DFT results

With DFT-PBEsol, we obtain for W2Pt intermetallic in I4/mcm a ΔH_f of 0.11 eV per atom.
When Co2SnTi (Fm-3m) is measured, the saturation moment per atom is 0.49 μB. With PBEsol+SOC, we obtain for full-Heusler Co2SnTi a net spin moment of 0.50 Bohr magnetons per atom.
With DFT (LDA), we obtain for the lanthanum gallium lead germanide La4Ga2Pb3Ge3 in C2 (remark: doubtful: it includes the strain energy of another functional's geometry) a ΔH_f of -0.53 eV per atom.
Calculations on Mo2RhCu intermetallic in Pmmm (at the lattice parameters of Mo2RhPt) with vdW-DF-C09 yield a calculated bandgap energy of 0.00 eV.
Experiment gives CsCl (Pm-3m) a band gap of 8.2 eV. With DFT (r2SCAN), we obtain for caesium chloride in P63/mmc a calculated minimum vertical band gap of 5.491 eV.
With HISS, we obtain for C2NNbW2 in Amm2 a bulk modulus B_0 of 418 GPa.
Calculations on HfS5SeZr2 in P3m1 with r2SCAN+D3(BJ) yield a hole effective mass m_h* harmonically averaged over directions of 0.339 m_0.
Calculations on the cesium copper cadmium sulfide CsCuCdS2 in Cmme with DFT (LDA) yield a m_e* of 0.32 m_0.